Calculated properties

- tetragonal Ti2PtAu (P4/mmm): DFT-PBEsol formation energy from the elements -0.65 eV atom⁻¹
- rhombohedral Li3In2 (R-3m): LAK formation energy from the elements -0.34 eV atom⁻¹ [measured: formation enthalpy -130.5 kJ/mol (298 K, solution calorimetry in liquid tin)]
- In2AlP3 (I-4m2): HSE06@PBE computed smallest valence-to-conduction band gap at the same k-point 2.091 eV
- orthorhombic ordered Zr0.25Ti0.75O2 (Cmmm), strained +4.5% in shear between [100] and [010]: PBE0 computed smallest valence-to-conduction band gap at the same k-point 4.570 eV
- tetragonal barium titanate (P4mm), under an applied pressure of 4 GPa: GW (G0W0@PBE) computed E_gap 3.26 eV [measured: BaTiO3 (tetragonal, P4mm) at ambient pressure: band gap 3.2 eV (approximate)]
- orthorhombic MgHg2BeO4 (Pmmm), under an applied pressure of 3 GPa: PET-MAD-S 1.6 (machine-learned potential) V/N 11.7 A^3/atom
- trigonal CsAu3O2 (P-3m1): DFT-PBE average electron effective mass 1.30 m0
- hexagonal manganese antimonide, +1% (0001) biaxial strain: DFT-PBE magnetization M 1.62 μB/atom [measured: unstrained MnSb (P63/mmc): saturation moment per atom 1.76 μB (extrapolated to 0 K)]